Calculated properties

MACE-MPA-0 (machine-learned potential) predicts that RbIrPO6 (P312, no. 149) has an average volume per atom of 15.5 Å^3/atom.

MS0 gives La2Sb4O8BrCl (I4/mmm, no. 139) (remark: doubtful: it includes the strain energy of another functional's geometry) a formation energy from the elements of -2.06 eV per atom.

GGA-PBEsol predicts that silicon diphosphate (SiP2O7) (P63/m, no. 176) (+2% biaxial strain in the (0001) plane) (remark: doubtful) has an orientationally averaged effective hole mass (harmonic average) of 1.812 m0.

As measured, unstrained ZrTiO4 (alloy, Pbcn) has a band gap of 3.65 eV (diffuse reflectance at room temperature). PBE0 predicts that ZrTiO4 (Pmmm) (+2.4% uniaxial strain along [010], other dimensions held) has a theoretical band gap of 4.11 eV.

HSE06 gives Sn3PbO8 (Pm, no. 6) a theoretical band gap of 1.84 eV.

WC predicts that Ru6Al4SiGe (C2/m, no. 12) (-0.5% uniaxial strain along [100]) has a theoretical band gap of 0.00 eV.

RPA@r²SCAN predicts that CeNi (R-3m) (remark: doubtful: it includes the strain energy of another functional's geometry) has a relative energy vs. the Cmcm polymorph of 325.0 meV/atom.

In the lab, unstrained Te (P3121) shows a band gap of 0.33 eV. r²SCAN+D3(BJ) gives tellurium (Te) (P3121, no. 152) (+1.8% shear strain between [11-20] and [1-100]) a theoretical smallest valence-to-conduction band gap at the same k-point of 0.307 eV.